Simulation summary

LiScBr4 [Cmmm, No. 65]
functional: PBE+D3(BJ)
remark: without LO-TO splitting
top zone-centre optical mode: 303 cm^-1

Zr2WSiO8 [R3m, No. 160], +0.75% [0001] uniaxial strain
functional: r2SCAN
strain energy Es: 0.285 meV/atom
uniaxial tensile stress (negative in compression): 0.518 GPa

ordered AlP0.5As0.5 [P3m1, No. 156], under biaxial strain of +2.4% in the (0001) plane
functional: PBE
strain energy Es: 12.81 meV/atom
mean in-plane stress σ∥ (positive = tensile): 3.761 GPa

NaCa4AsO3 [P-6m2, No. 187]
functional: revTPSS
remark: doubtful: it includes the strain energy of another functional's geometry
E_form: -1.87 eV per atom

Na3Bi2 [C2/c, No. 15], +2.4% [100] uniaxial strain
functional: PBEsol
longest Na–neighbour distance in the first coordination sphere: 4.003 Å
⟨ε⊥⟩: -0.695 %

RuNiAl2 [P4/mmm, No. 123], under biaxial strain of -3% in the (001) plane
functional: PET-OMat-S (machine-learned potential)
mean atomic volume: 12.4 A^3/atom

PbZrO3 (lead zirconate) [Amm2, No. 38]
functional: SevenNet-0 (machine-learned potential)
mean atomic volume: 15.2 A^3/atom
expt.: volume = 14.36 Å³/atom (diffraction)

WMoO6, sheet, +2% biaxial strain in its plane
functional: r2SCAN
harmonic average of the effective mass of holes over crystal directions: 1.209 m_0
strain energy Es: 8.090 meV/atom
avg. in-plane σ2D (tension > 0): 3.714 N/m

CaAl2Si2-type BaCd2As2 [P-3m1, No. 164]
functional: PET-MAD-S 1.6 (machine-learned potential)
mean atomic volume: 27.7 A^3/atom

chalcopyrite copper indium diselenide, +2.25% [110] uniaxial strain
functional: PBE
lattice parameter a: 5.941 Å
length of lattice vector c: 11.64 Å
mass per unit volume: 5.437 g/cm³
mean NN distance: 2.502 Å
shortest Se–neighbor distance in the first coordination shell: 2.450 Å
longest Se–neighbour distance in the first coordination sphere: 2.670 Å
expt.: unstrained CuInSe2 (chalcopyrite, I-42d): a = 5.785, c = 11.57 Å (298 K), density = 5.65 g/cm³

ordered Ge0.5Si0.5C [P3m1, No. 156]
functional: MACE-MPA-0 (machine-learned potential)
mean atomic volume: 11.5 A^3/atom

YSeH [P-6m2], +0.5% biaxial strain in the (0001) plane
functional: mBJ+SOC
harmonic average of the effective mass of holes over crystal directions: 0.301 m_0

Mo4S2SeTe5 [Pm, No. 6]
functional: rev-vdW-DF2
lattice parameter a: 5.897 Å
b: 3.411 Å
length of lattice vector c: 13.64 Å
mass per unit volume: 7.050 g/cm³
mean NN distance: 2.558 Å
lattice angle β of the conventional cell: 90.06 °

MgCu2SiO4 [P-3m1, No. 164]
functional: PBE
mean atomic volume: 11.0 A^3/atom

InAl3Sb4 [R3m]
functional: LDA
E_form: -0.12 eV per atom

YCd4SbO4 [P4/mmm], at 2.5 GPa
functional: PET-OMAD-S (machine-learned potential)
lowest zone-center optical phonon frequency (negative if imaginary): 42.71 cm^-1